Computed values

With GGA-PBEsol, we obtain for ErYZnCd (F-43m, cubic) a theoretical density of 7.638 g/cm^3, a mean nearest-neighbour distance of 3.129 Å, an a-axis length of 7.227 Å and a mean bond length between the Zn site and its 8 nearest neighbours of 3.129 Å.
With rev-vdW-DF2, we obtain for AuGaH$_{4}$ (Cmmm, orthorhombic) a theoretical density of 6.506 g/cm^3, a mean nearest-neighbour distance of 1.609 Å, an a-axis length of 5.604 Å, a unit cell dimension b of 7.193 Å, a lattice parameter c of 3.428 Å and a mean bond length between the Ga site and its 2 nearest neighbours of 1.557 Å.
In experiments on TaNi3 (I4/mmm), a = 3.627, c = 7.455 Å (diffraction). Calculations on D022 TaNi$_{3}$ with GGA-PBE yield a theoretical density of 11.96 g/cm^3, a mean nearest-neighbour distance of 2.571 Å, an a-axis length of 3.636 Å, a lattice parameter c of 7.499 Å and a mean bond length between the Ni site and its 12 nearest neighbours of 2.598 Å.
Calculations on WAl (Cmme, orthorhombic) with DFT-LDA yield a theoretical density of 11.50 g/cm^3, a mean nearest-neighbour distance of 2.651 Å, an a-axis length of 3.169 Å, a unit cell dimension b of 4.386 Å, a lattice parameter c of 8.761 Å and a mean bond length between the Al site and its 14 nearest neighbours of 2.898 Å.